| formula | space group | method | result | measured |
|---|---|---|---|---|
| C15 CsBi2 | - | RPBE | lattice parameter along the a axis 10.018 angstrom | a = 9.76 Å (C15 Cu2Mg type) |
| full-Heusler Co2FeGa | - | vdW-DF2 | lattice parameter along the a axis 5.857 angstrom | a = 5.737 Å (298 K) |
| BaPd(IO3)4 | P1 | AM05 | lattice parameter along the a axis 5.955 angstrom; b 7.412 angstrom; lattice constant c 8.013 angstrom; lattice angle α 105.06 °; β 94.52 °; γ 113.17 ° | - |
| double perovskite Ba2ZnWO6 | - | rVV10 | lattice parameter along the a axis 8.220 angstrom | a = 8.118 Å (diffraction) |
| wurtzite-stannite Cu2CdGeS4 | - | HSEsol | lattice parameter along the a axis 7.648 angstrom; b 6.498 angstrom; lattice constant c 6.248 angstrom | a = 7.702, b = 6.549, c = 6.293 Å (orthorhombic wurtzite-like, diffraction, on the paper's own axes) |
| B2 TiCo | Pm-3m | PBE0 | lattice parameter along the a axis 3.018 angstrom | a = 2.986 Å (CsCl type) |
| CsCl-type CsI | Pm-3m, no. 221 | LAK | lattice parameter along the a axis 4.620 angstrom | a = 4.571 Å (CsCl type) |
| SrHI3O9 | P21/c, no. 14 | BEEF-vdW | lattice parameter along the a axis 7.336 angstrom; b 16.672 angstrom; lattice constant c 7.594 angstrom; β 92.48 ° | - |
| Ta5Ge3 | I4/mcm, no. 140 | hybrid DFT (HSE06) | lattice parameter along the a axis 6.617 angstrom; lattice constant c 12.023 angstrom | a = 6.599, c = 12.01 Å (α) |
| Ba2SmInSe5 | Cmc21, no. 36 | optB88-vdW | lattice parameter along the a axis 4.324 angstrom; b 19.013 angstrom; lattice constant c 13.362 angstrom | a = 4.287, b = 18.805, c = 13.25 Å (153 K, diffraction, on the paper's own axes) |
| Cr3B4 | Immm, no. 71 | revPBE | lattice parameter along the a axis 2.951 angstrom; b 2.933 angstrom; lattice constant c 13.070 angstrom | a = 2.949, b = 2.992 Å (powder, X-ray diffraction, on the paper's own axes) |
| TmAu3 | Pmmn | rVV10 | lattice parameter along the a axis 5.053 angstrom; b 6.188 angstrom; lattice constant c 5.175 angstrom | a = 5.068, b = 6.03, c = 4.93 Å (diffraction, on the paper's own axes) |